DFT results

At the HSE level, a (100)-oriented RbLiZnO$_{2}$ surface (C2/m) (thickness t = 14.3 Å) shows a surface energy σ of 0.53 J m⁻². According to HSE, Fe$_{6}$Ga$_{4}$Si$_{3}$Ge$_{5}$ (Amm2) has a DOS within ~0.4 eV of E$_{F}$ of 0.178 states/eV per atom. At the HSE level, the (001) surface of NaMoF6 (Fm-3m) (4.2 Å film) (remark: doubtful: this k-mesh is coarse for a metal) shows an ionization potential of 7.38 eV. According to HSE, a (100)-oriented Ga$_{2}$BN$_{3}$ surface (Imm2) (thickness t = 8.8 Å) has a CBM depth below vacuum of 2.91 eV. At the r²SCAN level, a (100)-oriented AuAg$_{2}$In surface (I4/mmm) (thickness t = 6.1 Å) shows a surface energy σ of 0.92 J m⁻². According to r²SCAN, a neutral Ga$_\text{P}$ center in FrGaP (Immm) (periodic cell with 30 atoms) has a DOS within ~0.4 eV of E$_{F}$ of 0.224 states/eV per atom. At the r²SCAN level, Ti2GaC MAX phase (P63/mmc) shows a lattice constant a of 3.068 Å and a cell length c of 13.35 Å. Measurements on Ti2GaC (P63/mmc) find a = 3.07, c = 13.52 Å (MAX phase). According to HSE, Fe$_{3}$Co$_{2}$Ni (P4mm) has a DOS within ~0.2 eV of E$_{F}$ of 0.476 states/eV per atom, a spin polarisation of the electronic states near the Fermi level of -58.55 % and a maximum atom-resolved spin moment of 3.057 μB. At the HSEsol level, a two-dimensional structure of ZnS$_{2}$C$_{2}$O$_{6}$F$_{6}$ (R-3) (layer count 2) shows a computed E$_{g}$^dir of 8.215 eV. According to PET-MAD-S 1.6+D3(BJ) (machine-learned potential), chalcopyrite CuGaSe$_{2}$ has a shear modulus (VRH average) of 27.82 GPa, a Young's modulus E in the Hill approximation of 73.31 GPa, a C$_{11}$ of 89.84 GPa, a C$_{12}$ of 55.77 GPa, a C$_{13}$ of 55.97 GPa and a C$_{33}$ of 88.41 GPa. According to r2SCAN+rVV10, a (110)-oriented RuCuAl$_{3}$ surface (I4mm) (thickness t = 4.4 Å) (remark: doubtful) has a DOS within ~0.2 eV of E$_{F}$ of 0.461 states/eV per atom. At the GGA-PBEsol level, a neutral V$_\text{Cl}$ center in TlCdCrCl$_{6}$ (P312) (periodic cell with 27 atoms) shows a total magnetization of the cell of 10 μB and a maximum atom-resolved spin moment of 3.398 μB. At the r2SCAN+rVV10 level, a two-dimensional structure of PbMn$_{2}$Br$_{6}$ (C2/m) (layer count 2) shows a maximum atom-resolved spin moment of 4.517 μB. According to HSE, a (001)-oriented WRu$_{12}$ surface (Im-3) (thickness t = 3.6 Å) has a DOS within ~0.2 eV of E$_{F}$ of 0.653 states/eV per atom. According to r²SCAN, SrCuAs (P6$_{3}$/mmc) has a lattice constant a of 4.247 Å and a cell length c of 8.569 Å. In the lab, SrCuAs (P63/mmc) shows a = 4.273 Å (X-ray diffraction). According to DFT-LDA, a two-dimensional structure of Al$_{3}$B$_{5}$N$_{5}$P$_{3}$ (Cm) (layer count 1) (remark: doubtful) has a CBM depth below vacuum of 4.27 eV. At the MACE-MPA-0 (machine-learned potential) level, Pd substituting for Ti in L12 TiAl3 (Pm-3m) (1 in 8) shows an energy of substitution of 0.51 eV. At the GGA-PBEsol level, Ga substituting for Ni (site 4 of 4) in Fe3CoNi4 (R3m) (25% Ga) shows a DOS within ~0.4 eV of E$_{F}$ of 1.146 states/eV per atom, a spin polarisation of the electronic states near the Fermi level of -34.88 %, a total magnetization of the cell of 10.36 μB and a maximum atom-resolved spin moment of 2.567 μB. At the DFT-LDA level, a S$_\text{Te}$ center in a sheet of Zr$_{3}$Se$_{4}$Te$_{2}$ (x_S = 10%) shows a CBM depth below vacuum of 5.29 eV. According to GGA-PBEsol, a (100) slab of LaVO$_{3}$ (~8 Å thick) (remark: not the ground state) has a DOS within ~0.2 eV of E$_{F}$ of 0.502 states/eV per atom, a spin polarisation of the electronic states near the Fermi level of 99.25 % and a maximum atom-resolved spin moment of 1.493 μB. According to HSE, a Cu$_\text{Ag}$ center (next to 12 Ag) in ZrAg$_{5}$ (C2/m) (1 out of 30) has a DOS within ~0.4 eV of E$_{F}$ of 0.378 states/eV per atom. At the MS1 level, Ti5Ru (P4/mmm) shows a DOS within ~0.2 eV of E$_{F}$ of 1.288 states/eV per atom. At the DFT-LDA level, a Cd$_\text{Zn}$ center in Cu$_{6}$Zn (R-3) (1 out of 4) shows a DOS within ~0.4 eV of E$_{F}$ of 0.292 states/eV per atom. According to PBEsol+DMFT, a two-dimensional structure of CrSeBr (Pmmn) (layer count 2) has a highest long-lived on-site d-electron moment in the paramagnetic (PM) phase of 3.289 μB and a largest instantaneous d-electron local moment of 3.479 μB. At the r²SCAN level, a neutral Te-on-Nb antisite (next to 3 Nb, 1 Se and 5 Te) in Nb4GaTe6Se2 (Imm2) (26-atom cell) shows a DOS within ~0.4 eV of E$_{F}$ of 0.381 states/eV per atom. According to HSE, a C$_\text{N}$ center in cubic antiperovskite PdCu$_{3}$N (1 out of 8) has a DOS within ~0.4 eV of E$_{F}$ of 0.089 states/eV per atom. According to HSE, SrSnF6 (Fm-3m) has a computed electronic band gap of 8.10 eV. According to HSE06+D3, a two-dimensional structure of InClBr$_{2}$ (C2) (layer count 3) has a computed electronic band gap of 4.19 eV. According to rVV10, SnGe$_{4}$Te$_{5}$ (Cm) has a computed electronic band gap of 0.32 eV. At the HSE level, Ge substituting for Al (13-fold site) in Co3CuAl4 (P4/mmm) (1 in 16) shows a spin polarisation of the electronic states near the Fermi level of 1.13 % and a maximum atom-resolved spin moment of 1.035 μB. At the r²SCAN level, Zr$_{4}$InGeN$_{2}$ (P-6m2) shows a DOS within ~0.4 eV of E$_{F}$ of 0.421 states/eV per atom. At the GGA-PBEsol level, a neutral V$_\text{Pb}$ center in a sheet of PbZnTe$_{2}$ (periodic cell with 36 atoms) (remark: doubtful) shows a work function Φ of 5.42 eV.